Simulation summary

rutile SnO₂ | HSE06, with r2SCAN's spin-orbit correction | calculated absorber band gap in the cell: 2.85 eV [experiment: band gap = 3.8 eV (rutile, powder, UV-vis-NIR diffuse reflectance)]
Tl₂GeS₃ (P1̄), light: 520, lifetime: 1, gap: G0W0, bands: semilocal | G₀W₀@r2SCAN, with r2SCAN's spin-orbit correction | calculated absorber band gap in the cell: 2.64 eV [experiment: band gap = 2.3 eV]